Calculated properties

1. ordered In0.5Al1.5Se3 [Cm, No. 8]: DFT-PBEsol formation energy -0.69 eV/atom
2. ordered Hf0.25Zr0.75O2 [Pmm2, No. 25], +1.2% uniaxial strain along [001]: DFT-PBEsol energy relative to the unstrained cell 1.241 meV/atom, uniaxial stress, positive in tension 3.412 GPa
3. orthorhombic tridymite (silicon(IV) oxide) [C2221, No. 20]: DFT-PBE volume 15.7 Å³/atom [measured: volume = 15.08 Å³/atom (diffraction)]
4. Al2Sc5N7 [C2/m, No. 12]: DFT-PBE mean distance from the Al site to its 6 nearest neighbours 2.147 Å
5. TiZrS2Se2 [P3m1, No. 156], -4.5% biaxial strain in the (0001) plane, other dimensions held: PBE+D3(BJ) lowest optical phonon at the zone centre (negative if imaginary) 43.89 cm⁻¹
6. Mn2HfSr3O9 [P4mm, No. 99], -1.5% biaxial strain in the (001) plane: DFT-r2SCAN density of states within about 0.4 eV of the Fermi level 0.252 states/eV per atom, largest spin moment on one atom 2.761 μB, energy relative to the unstrained cell 5.861 meV/atom, mean in-plane stress, positive in tension -4.135 GPa
7. VTa3Se8, sheet: DFT-r2SCAN (remark: doubtful) magnetic moment 0.08 μB/atom
8. ordered Zr0.25Hf0.75O2 [Cmmm, No. 65], on the lattice of ZrTi3O8: DFT-r2SCAN calculated band gap 4.72 eV
9. Ni3CoFe2B6 [Amm2, No. 38], -2.25% biaxial strain in the (010) plane, other dimensions held: revTPSS density of states within about 0.4 eV of the Fermi level 0.419 states/eV per atom, spin polarisation near the Fermi level -7.96 %, largest spin moment on one atom 1.131 μB
10. tin(II) oxide, sheet: DFT-PBEsol electron affinity 2.95 eV
11. VNb2N3 [C2/m, No. 12], +2% biaxial strain in the (001) plane: DFT-PBEsol density of states within about 0.4 eV of the Fermi level 0.311 states/eV per atom, energy relative to the unstrained cell 15.51 meV/atom, mean in-plane stress, positive in tension 12.45 GPa
12. ordered Ga1.5Al0.5Se3 [Cm, No. 8]: SevenNet-0 (machine-learned potential) (remark: doubtful: it relaxed to a cell whose proportions differ from the given one's by over 8%; without LO-TO splitting) highest zone-center phonon 321 cm-1